First-principles data

tetragonal K₂(N₃)I in P4/mbm | r²SCAN, of the electrons alone, at long wavelengths | refractive index: 1.661 | birefringence δ: 0.132
InTe in C2/m | r²SCAN+rVV10 | calculated direct band gap: 0.63 eV [experiment: InTe (I4/mcm): band gap 0.22 eV (polycrystal, optical absorption)]
cubic K₂LiAlH₆ | G0W0 with spin-orbit coupling | calculated electronic band gap: 5.16 eV
monoclinic OsAsTe in P2₁/c | r2SCAN | average volume per atom: 20.1 Å3/atom